Within DFT-r2SCAN, Rb₂₂Ca₅O₁₆ [Pm] is found to have a calculated energy gap of 1.99 eV.
Within r2SCAN+rVV10, As₃Se₂ [R3̄m] is found to have a magnetic moment of 0.00 μ_B/atom.
Mn2CrTi2O8 [P1] was studied in r2SCAN+U (remark: the magnetic order is undecided), where its magnetic moment equals 0.23 μ_B/atom.
wurtzite GeSi [P63mc] (temperature: 300) was studied in self-consistent phonons (a learned potential corrected by r2SCAN, on DFT's structure as the potential relaxed it when warm), where its SCPH lowest static phonon frequency of the superlattice at room temperature with an interatomic potential corrected to the r2SCAN level equals 41 cm^-1, its static frequency of the softest cell-doubling mode at room temperature (SCPH, r2SCAN-corrected potential) equals 68 cm^-1, its static ω(Γ) of the lowest optical branch at room temperature (SCPH, ML potential corrected to r2SCAN) equals 77 cm^-1, its SCPH anharmonicity parameter σ at room temperature with an interatomic potential corrected to the r2SCAN level equals 0.15, its mean atomic volume at room temperature by SCPH with an r²SCAN-corrected machine-learned force field equals 21.43 Å^3/atom and its SCPH lattice vibrational free energy at room temperature (r2SCAN-corrected machine-learned force field) equals 12.1 meV/atom.
PbSnS₂ [Pmn2₁] was studied in r2SCAN+rVV10, where its magnetic moment equals 0.00 μ_B/atom.
The (21̄1̄2) facet of LaGaTeO₆ [P312] was studied in DFT-r2SCAN, where its VBM depth below vacuum equals 6.89 eV.
Within DFT-HSE06, Sn₂Ge₃PI [Fdd2] (temperature: 300) is found to have a 4-phonon to total scattering rate ratio τ_4ph⁻¹/τ_tot⁻¹ for heat-carrying modes at room temperature (HSE06) of 22 % and a phonon mean free path at which the normalized cumulative κL reaches 0.5 (BTE with HSE06, T = 300 K) of 5.7 nm.
Within DFT-r2SCAN, Ti₂Re [I4/mmm] is found to have a largest site-resolved magnetic moment of 0.49 μ_B, a volume magnetization μ0M of 0.31 T, an absolute spin polarisation at the Fermi level of 31 % and an energy of the lowest non-ferromagnetic order relative to the ferromagnetic state of 6.2 meV per magnetic atom.
Within PBE0, strontium hafnium oxide [P4mm] is found to have a magnetic moment of 0.00 μ_B/atom.
Within DFT-r2SCAN, the (101̄7) facet of Ba₄SrO₄ [R3̄m] is found to have a work function of 2.49 eV.
Pd₂B [Pbcn] (spin-orbit: if heavy) was studied in DFT-r2SCAN, where its electrical resistivity of a square nanowire 8 nm wide at room temperature (r2SCAN, with any SOC correction) equals 20.3 μΩ-cm.
Within r2SCAN+rVV10, Ba₆IrO₂ [C2/c] is found to have a B0 of 10 GPa.
Cs₂MgSnTe₄ [I4̄2m] was studied in r2SCAN+rVV10, where its B0 equals 19 GPa.
Ba2Pt2Zn [I4/mmm] was studied in DFT-r2SCAN, where its middle principal plasma frequency normalised by the highest equals 0.43, its solar absorptance αs (flat surface) equals 55 %, its visible light transmittance of a film 10 nm thick equals 51 %, its plasmonic figure of merit −ε′/ε″ at 633 nm equals 0.00, its 633 nm reflectivity equals 38 % and its polarization contrast in reflectance at 633 nm equals 15 points.
Within r2SCANh, Ba9Cd4Sb8Te [Pbam] is found to have a calculated energy gap of 0.69 eV.
Within DFT-r2SCAN, the (111) facet of TlBaCu₄Se₄ [Cmmm] is found to have a surface energy per unit area of 0.37 J/m^2.
Within DFT-r2SCAN, cobalt pentlandite (Co₉S₈) is found to have a cell volume per atom of 13.5 Å^3/atom. Experimentally, Co9S8 (Fm-3m) has a volume of 14.39 Å³/atom (diffraction).
Within DFT-r2SCAN, the (010) surface of Nd7Mn9O28 [Pm] (remark: may be polar) is found to have a surface energy per unit area of 1.15 J/m^2.
Within HSE06 with independent particles, at long wavelengths, Cd₂TaNbO₆ [P3] (wavelength: 589) is found to have a static refractive index (HSE06, independent-particle approximation) of 2.02 and a long-wavelength birefringence in the independent-particle approximation with HSE06 bands of 0.066.
LaHfO₂N oxynitride perovskite was studied in DFT-r2SCAN, where its formation enthalpy equals -3.10 eV/atom.
LiSc2Al5 [I4/mmm] was studied in r2SCAN+rVV10, where its formation enthalpy equals -0.41 eV/atom.
Within r2SCAN+rVV10, the (001) facet of ZnAs₂Cl₂ [P2/m] is found to have a surface energy per unit area of 0.11 J/m^2.
The (101̄0) facet of LiGa₃N₃H [P3m1] was studied in DFT-r2SCAN (remark: may be polar), where its surface energy per unit area equals 1.59 J/m^2.
LaGdCuTiO6 [P21] was studied in derived from displacements and Berry phases for the dielectric response (r2SCAN+U), where its average frequency of the IR-active modes equals 157 cm^-1.
cadmium orthoarsenate [P2₁/c] was studied in DFT-r2SCAN, where its formation enthalpy equals -1.43 eV/atom. When Cd3(AsO4)2 (phase not stated) is measured, the formation enthalpy is -1934.3 kJ/mol (298.15 K).
Within DFT-r2SCAN, the (210) facet of Ca₃SnTe₄ [Pm3̄m] is found to have a surface energy per unit area of 0.45 J/m^2.
Li₂HfWN₄ [Pc] was studied in DFT-r2SCAN, where its high-frequency relative permittivity equals 6.25, its min ω_opt(Γ) equals 94 cm^-1, its ω_max(Γ) with LO–TO splitting equals 921 cm^-1 and its average frequency of the IR-active modes equals 357 cm^-1.
Li₂Cu₅S₅ [P6₃/mmc] was studied in DFT-r2SCAN, where its cell volume per atom equals 15.9 Å^3/atom.
Within DFT-HSE06, CaCrP₂O₇ [P1̄] is found to have a phonon mean free path at which the normalized cumulative κL reaches 0.5 (BTE with HSE06, T = 600 K) of 6.8 nm and a 4ph share of the total scattering rate of heat-carrying phonons at 600 K (HSE06 phonon BTE) of 27.6 %.
The (201) facet of V₆IrSi [P4̄m2] was studied in DFT-r2SCAN, where its surface energy per unit area equals 3.00 J/m^2.
Within DFT-r2SCAN, the (101) surface of Co3TiO8 [P21/c] is found to have a surface energy per unit area of 1.26 J/m^2.
Within r2SCAN+rVV10, Al₂GeSe [I4̄2d] is found to have a mass density of 3.63 g cm⁻³, an E_hull (compound itself excluded from the hull) of 19 meV/atom and a cohesive energy per atom of 3.98 eV/atom.